[HSE06] Rb2NiF6 (Fm-3m): calculated band gap = 4.67 eV
[HSE06] Ga2SeS2 (Cc): calculated band gap = 2.21 eV
[HSE06] CaAsO2I (P2_1/m): calculated band gap = 3.89 eV
[HSE06] BaAl(BO3)F2 (P6_3/m): calculated band gap = 8.30 eV; vs experiment: BaAl(BO3)F2 (P-62c): optical gap 7.52 eV (UV absorption edge)
[HSE06] TaBr5 (C2/m): calculated band gap = 2.91 eV
[HSE06] K2FeF6 (C2/m): calculated band gap = 2.19 eV
[HSE06] C12H10Cl2CuN2O5 (P-1): calculated band gap = 3.04 eV
[r²SCAN] χ-phase Sc5Re24: calculated band gap = 0.00 eV; vs experiment: band gap 0 eV (A12, a metal, no gap)
[HSE06] Li3NiFe3O8 (R-3m): calculated band gap = 2.19 eV
[r²SCAN] In8Sn (I4/mmm): calculated band gap = 0.00 eV
[HSE06] KTaVO5 (C2/c): calculated band gap = 2.26 eV
[r²SCAN+U] MgCrP2O7 (C2): calculated band gap = 2.22 eV